- C8H10N2 [P21/c], under an applied pressure of 4 GPa: rVV10 V/N 7.3 Å^3/atom; vs measured: C8H10N2 (P21/c) at ambient pressure: volume 9.35 Å³/atom (295 K, diffraction)
- LiCu3 [Pm-3m]: OFR2 (remark: doubtful: the k-mesh, or the interpolation on it, may be too coarse) D(E) averaged from about 0.2 eV below to about 0.2 eV above EF 0.342 states/eV per atom, mean Fermi velocity ⟨vF⟩ 7.449 10⁵ m/s
- PbCdSn2Se4 [P2/m]: HSE12s computed energy band gap 0.00 eV
- AlGeTe3 [P-31m]: AK13 mean electronic dielectric constant ε∞ 8.967, long-wavelength index of refraction (isotropic average) 2.994
- Ge3Si6C5 [R3m]: DFT-LDA (remark: doubtful: it includes the strain energy of another functional's geometry) E_f 0.54 eV atom⁻¹
- BaSb [P-6m2]: PBE0 computed direct band gap 2.145 eV
- Co2PtNi8 [C2/m]: optPBE-vdW net magnetization 0.78 μ_B/atom
- GaAlSTeSe [P1], P1 order with 43% unlike pairs: r2SCAN+D3(BJ) computed energy band gap 2.39 eV
- GaCoF6 [R-3]: DFT (PBEsol) D(E) averaged from about 0.2 eV below to about 0.2 eV above EF 0.758 states/eV per atom, spin polarization near the Fermi level -100 %, GH 39.36 GPa, aggregate Young's modulus Y (VRH) 85.69 GPa, C11 74.73 GPa, C12 -15.54 GPa
- Ba3AsClBr2 [P4/mmm], using the Sr3AsClBr2 cell parameters: r2SCAN meta-GGA bulk modulus B0 57 GPa
- Cs2CuAuI6 [I4/mmm]: PET-OMAD-S (machine-learned potential) C44 3.52 GPa, Hill-averaged Poisson ratio 0.280, vL (polycrystal) 1.938 km s⁻¹, S-wave velocity of the polycrystalline material 1.071 km s⁻¹, elastic-constant Debye temperature TD 105.3 K
- Ca2Au4Zn3Ga [P-4m2], uniaxially strained by -4.5% along [110], zero transverse strain: vdW-DF-C09 (remark: doubtful) D(E) averaged from about 0.2 eV below to about 0.2 eV above EF 0.397 states/eV per atom
- Mn5Pt4Au [P4/mmm]: HSE12s (remark: not the ground state) net magnetization 2.37 μ_B/atom
- EuHg [Pm-3m], starting from the orthorhombic Pnma phase: mBEEF net magnetization 3.58 μ_B/atom
- KHCl2 [R-3m]: DFT (PBEsol) V/N 30.3 Å^3/atom
- CuCdAlSe3 [Cm]: DFT (PBEsol) (remark: doubtful: the gap is so narrow that the bands may be inverted) hole conductivity effective mass (directional harmonic mean) 0.139 mₑ